First-principles data

1. Br4NaTl3 (space group Cmmm, no. 65): HSE06 theoretical largest gap near EF 2.743 eV, theoretical energy separation between the highest filled and lowest empty states 2.743 eV
2. AgKMgSe2 (space group C2/m, no. 12), substitutional Ga on the Mg site, 1-in-6 replacement: HSE06 theoretical largest gap near EF 1.943 eV, theoretical energy separation between the highest filled and lowest empty states 0.000 eV
3. AuClCsRb (space group R3m, no. 160), substitutional Ba on the Rb site, 1-in-7 replacement: rev-vdW-DF2 theoretical largest gap near EF 2.565 eV, theoretical energy separation between the highest filled and lowest empty states 0.000 eV
4. ramsdellite titanium dioxide (space group Pnma, no. 62): r²SCAN theoretical largest gap near EF 2.953 eV, theoretical energy separation between the highest filled and lowest empty states 2.953 eV; vs experiment: TiO2 (TiO2(B)): band gap = 3.0 eV (n-type)
5. AlInSb2 (space group R3m, no. 160), neutral In-on-Al antisite (site 1 of 2), 32-atom simulation cell: HSE06 theoretical largest gap near EF 1.024 eV, theoretical energy separation between the highest filled and lowest empty states 1.024 eV
6. O8Si3Ti (space group C2, no. 5), neutral Si vacancy (site 1 of 2), 24-atom simulation cell: Hartree-Fock (remark: doubtful) theoretical largest gap near EF 10.53 eV
7. LiNbO3-type ZnSnO3 (space group R3c), Ge substituting for Sn, 1 in 8: HSE06 theoretical largest gap near EF 3.085 eV, theoretical energy separation between the highest filled and lowest empty states 3.085 eV; vs experiment: undoped ZnSnO3 (R3c): band gap = 3.4 eV
8. Pt2SSe5Sn (space group P3m1, no. 156), neutral Se vacancy (site 3 of 5), 36-atom simulation cell: HISS+SOC theoretical largest gap near EF 0.819 eV, theoretical energy separation between the highest filled and lowest empty states 0.819 eV
9. CdS2TeZn2 (space group Imm2, no. 44), substitutional Cu on the Zn site, 25% Cu-doped: DD-RSH-CAM (remark: doubtful: differences from other cells or methods may come from unequal k-meshes, smearings or other settings) theoretical largest gap near EF 1.367 eV
10. Cu2MgS4Si (space group Pmn21, no. 31): evGW@r2SCAN theoretical largest gap near EF 2.966 eV, theoretical energy separation between the highest filled and lowest empty states 2.966 eV; vs experiment: band gap = 3.2 eV (powder, UV/Vis/NIR diffuse reflectance)
11. LiCd2InTe4 (space group I-42m), Sn substituting for In, 1 in 4: DD-RSH-CAM (remark: doubtful: the k-mesh, or the interpolation on it, may be too coarse) theoretical largest gap near EF 0.594 eV, total spin moment per cell 1 Bohr magnetons, maximum local spin moment 0.157 Bohr magnetons
12. AlBiO6Sr2 (space group P21/c, no. 14), neutral O vacancy (site 2 of 3), 40-atom simulation cell: r²SCAN (remark: doubtful) theoretical largest gap near EF 1.392 eV